CaFe₂(PO₄)₂(OH) in Pbam, orthorhombic was studied in HSE06, where its calculated smallest direct gap equals 1.11 eV.

Within HSE06, RbMnAsCl₆ in P312, trigonal is found to have a calculated smallest direct gap of 4.48 eV.

Within HSE06, Li₄ReO₅ in P1̄, triclinic is found to have a calculated smallest direct gap of 1.77 eV.

Within HSE06, elpasolite Cs₂NaTmBr₆ (remark: 4f levels left out) is found to have a calculated smallest direct gap of 5.68 eV.

Mg₂MnTeO₆ in R3, rhombohedral was studied in HSE06, where its calculated smallest direct gap equals 3.01 eV and its bandgap calculated with spin–orbit coupling (SOC) equals 3.01 eV.

RbNaTlBi in R3m, rhombohedral was studied in HSE06, where its calculated smallest direct gap equals 1.11 eV, its bandgap calculated with spin–orbit coupling (SOC) equals 0.07 eV and its calculated minimum vertical band gap in the presence of SOC equals 0.34 eV.

LaZn₃N₃ in P6₃/mmc, hexagonal was studied in HSE06, where its calculated smallest direct gap equals 1.89 eV and its bandgap calculated with spin–orbit coupling (SOC) equals 1.88 eV.

Within HSE06, RaMg₂Sb₂ in P3̄m1, trigonal is found to have a calculated smallest direct gap of 1.91 eV, a bandgap calculated with spin–orbit coupling (SOC) of 1.19 eV and a calculated minimum vertical band gap in the presence of SOC of 1.68 eV.

K₂CeCuCl₈ in P1̄, triclinic was studied in HSE06, where its calculated smallest direct gap equals 2.49 eV.

Within r2SCAN+rVV10, Tm2NCl3 in C2/m (remark: 4f levels left out) is found to have a calculated smallest direct gap of 3.00 eV.

Within HSE06, Cs₂BiPuO₆ in Fm3̄m, cubic is found to have a calculated smallest direct gap of 2.52 eV.

Within r2SCAN+rVV10, KPbP in P6₃mc, hexagonal is found to have a calculated smallest direct gap of 0.88 eV.

K₂NiCl₃F in Immm, orthorhombic was studied in r2SCAN+U, where its calculated smallest direct gap equals 3.83 eV.

Within GW (G₀W₀@r2SCAN), Ba(OH)I·4H₂O in P1̄, triclinic is found to have a calculated smallest direct gap of 6.38 eV, a quasiparticle renormalization factor Z at the VBM of 0.82, a renormalisation factor Z at the conduction-band minimum of 0.87, a bandgap calculated with spin–orbit coupling (SOC) of 6.21 eV and a calculated minimum vertical band gap in the presence of SOC of 6.21 eV.

Within HSE06, GdSBr in P2₁/c, monoclinic is found to have a calculated smallest direct gap of 3.59 eV.

C₈H₁₂CuN₁₈O₆ in P1̄, triclinic was studied in HSE06, where its calculated smallest direct gap equals 4.08 eV.

AgInGe₂O₆ in C2/c, monoclinic was studied in HSE06, where its calculated smallest direct gap equals 1.93 eV and its bandgap calculated with spin–orbit coupling (SOC) equals 1.74 eV.

Within HSE06, Cd₅Te₄Se in P3m1, trigonal is found to have a calculated smallest direct gap of 1.17 eV, a bandgap calculated with spin–orbit coupling (SOC) of 0.87 eV and a calculated minimum vertical band gap in the presence of SOC of 0.87 eV. Experiment gives Cd5Te4Se (alloy, F-43m) a band gap of 1.43 eV (photoluminescence).

Ce₂Ti₂O₇ pyrochlore was studied in HSE06, where its calculated smallest direct gap equals 2.27 eV.

Within HSE06, Tl₂Hg₂NiCl₈ in P1̄, triclinic is found to have a calculated smallest direct gap of 3.22 eV and a bandgap calculated with spin–orbit coupling (SOC) of 3.22 eV.

Within HSE06, K₃VO₃S in P2₁/m, monoclinic is found to have a calculated smallest direct gap of 4.38 eV and a bandgap calculated with spin–orbit coupling (SOC) of 4.34 eV.

HgCdSe₂ in Pmn2₁, orthorhombic was studied in HSE06, where its calculated smallest direct gap equals 0.61 eV, its bandgap calculated with spin–orbit coupling (SOC) equals 0.49 eV and its calculated minimum vertical band gap in the presence of SOC equals 0.49 eV.

Li₃SrTcN₃ in R3̄, rhombohedral was studied in r²SCAN, where its calculated smallest direct gap equals 1.11 eV.

Within r2SCAN+U, GaAl2VO6 in R3 is found to have a calculated smallest direct gap of 1.79 eV.

C8H10N4 in P21/c was studied in HSE06, where its calculated smallest direct gap equals 3.98 eV and its bandgap calculated with spin–orbit coupling (SOC) equals 3.89 eV.

Fe4OF7 in Cm was studied in HSE06, where its calculated smallest direct gap equals 3.05 eV.

RbTaWO₆ in Ima2, orthorhombic was studied in HSE06, where its calculated smallest direct gap equals 4.95 eV, its bandgap calculated with spin–orbit coupling (SOC) equals 4.67 eV and its calculated minimum vertical band gap in the presence of SOC equals 4.77 eV. Experiment gives RbTaWO6 (Fd-3m) a band gap of 3.8 eV (powder).

RbK₂UTe₄ in P2/m, monoclinic was studied in r2SCAN+rVV10, where its calculated smallest direct gap equals 0.45 eV and its bandgap calculated with spin–orbit coupling (SOC) equals 0.25 eV.

Cs₂RbInBi₂ in Ibam, orthorhombic was studied in HSE06, where its calculated smallest direct gap equals 0.81 eV, its bandgap calculated with spin–orbit coupling (SOC) equals 0.26 eV and its calculated minimum vertical band gap in the presence of SOC equals 0.33 eV.

Within HSE06, SeOF in P1, triclinic is found to have a calculated smallest direct gap of 3.79 eV and a bandgap calculated with spin–orbit coupling (SOC) of 3.29 eV.

CuCrO3 in C2/m was studied in HSE06, where its calculated smallest direct gap equals 0.68 eV.

Within HSE06, Ba(BF₄)₂ in C2/m, monoclinic is found to have a calculated smallest direct gap of 10.64 eV and a bandgap calculated with spin–orbit coupling (SOC) of 10.62 eV.